{"compound": "CuAl2-type AgIn2", "system": "under 4 GPa", "experiment": "AgIn2 (I4/mcm) at ambient pressure: volume 22.17 Å³/atom (diffraction)", "method": "PBE", "average volume per atom [A^3/atom]": 22.2}
{"compound": "Ta2WN3 (tantalum tungsten nitride)", "space_group": "P-6m2, hexagonal", "method": "LDA", "density of states within about 0.2 eV of the Fermi energy [states/eV per atom]": 0.365}
{"compound": "pyrite-type palladium diantimonide", "system": "using the AuSb2 cell parameters", "method": "LDA (VWN)", "density of states within about 0.4 eV of the Fermi energy [states/eV per atom]": 0.418}
{"compound": "ordered Ta0.5Nb0.5", "space_group": "Pm-3m, cubic", "method": "PET-OMat-S (machine-learned potential)", "modulus of rigidity (Hill average) [GPa]": 18.18, "polycrystalline Young's modulus (Hill) [GPa]": 52.74, "c11 [GPa]": 225.3, "c12 [GPa]": 152.9, "c44 [GPa]": 11.02, "Poisson's ratio (Voigt–Reuss–Hill average)": 0.450}
{"compound": "NiB (nickel monoboride)", "space_group": "Pnma, orthorhombic", "experiment": "NiB (Cmcm): volume 8.02 Å³/atom (diffraction)", "method": "PBEsol", "average volume per atom [A^3/atom]": 7.9}
{"compound": "HfZr2TiN4 (hafnium zirconium titanium nitride)", "space_group": "P4/mmm, tetragonal", "method": "PBE", "formation enthalpy [eV/atom]": -1.72}
{"compound": "ScAl2N3", "space_group": "I-4m2", "method": "PBEsol", "total (electronic + ionic) dielectric constant": 10.4}
{"compound": "BeTe (beryllium telluride)", "space_group": "F-43m, cubic", "experiment": "bulk modulus 66.8 GPa (zinc blende (B3), powder, 300 K)", "method": "PBE", "compression modulus [GPa]": 57}
{"compound": "antifluorite lithium telluride", "space_group": "Fm-3m, cubic", "method": "PBE", "hole eff. mass (directional harmonic avg.) [mₑ]": 0.469, "modulus of rigidity (Hill average) [GPa]": 18.59, "polycrystalline Young's modulus (Hill) [GPa]": 45.03, "c11 [GPa]": 46.82, "c12 [GPa]": 15.57}
{"compound": "ordered AlAs0.5Sb0.5", "space_group": "P-4m2, tetragonal", "system": "under biaxial strain of -2% in the (001) plane", "method": "rSCAN", "E_strain [meV/atom]": 6.983, "mean biaxial stress (tension positive) [GPa]": -2.185}
{"compound": "Li8SeO3", "space_group": "Pm-3m, cubic", "method": "PBE", "compression modulus [GPa]": 58}
{"compound": "ordered Sn0.25Si0.75", "space_group": "P3m1, trigonal", "system": "under biaxial strain of -2.4% in the (0001) plane", "method": "PBEsol", "average volume per atom [A^3/atom]": 22.4}